## V5Mn6Ge in No. 65
BEEF-vdW results
remark: doubtful: the result may owe much to the strain of another method's geometry
largest spin moment on one atom: 1.224 μB

## K2VBr6 in No. 225
r²SCAN+SOC results
largest spin moment on one atom: 1.226 μB
largest orbital moment on one atom, in size: 0.102 μB

## CsCaMnCl6 in No. 5
HSE12 results
largest spin moment on one atom: 3.891 μB

## PbMn2I6 in No. 12
rVV10 results
largest spin moment on one atom: 4.531 μB

## CuCl4 in No. 12
r²SCAN+D3(BJ) results
largest spin moment on one atom: 0.536 μB
median energy of the optical transitions: 8.412 eV

## GeCr2VSe6 in R3
DFT-HSE06 results
largest spin moment on one atom: 3.088 μB

## CuNiO2 in No. 12
r²SCAN+SOC results
remark: doubtful
largest spin moment on one atom: 1.528 μB
largest orbital moment on one atom, in size: 0.075 μB

## Cu3Nb2O8 in P-1
BEEF-vdW results
remark: not the ground state
largest spin moment on one atom: 0.591 μB
experimental value: ordered moment 0.69 μB (triclinic, polar helicoidal magnetic phase, powder, for Cu, 1.6 K)

## CrSbS3 in Pnma, (001) surface, 12.5 Å film
DFT-PBEsol results
largest spin moment on one atom: 2.769 μB

## Pb2FeTaO6 in No. 87, (100)-oriented surface, 8.4 Å thin film
DFT-PBEsol results
remark: not the ground state
largest spin moment on one atom: 3.782 μB

## TmVO4 in I41/amd, (110) surface, 5.0 Å film
GAM results
largest spin moment on one atom: 1.587 μB

## Co2P2O7 in No. 14, (010)-oriented surface, 14.5 Å thin film
MS-PBEl results
remark: not the ground state
largest spin moment on one atom: 2.736 μB

## zinc-blende InAs in F-43m, Mn substituting for In, 6.25% Mn
r²SCAN+rVV10 results
largest spin moment on one atom: 4.108 μB

## alpha-quartz SiO2 in No. 152, neutral vacant Si site, 27-atom host supercell
DFT-PBEsol results
remark: doubtful
largest spin moment on one atom: 0.828 μB

## CsRbMnI6 in No. 216
PBEsol+U+SOC results
largest spin moment on one atom: 4.172 μB
largest orbital moment on one atom, in size: 0.050 μB

## AgTl2VCl6, (10-10) film, about 12 Å thick (on the ordered crystal's own axes)
DFT-r2SCAN results
largest spin moment on one atom: 1.826 μB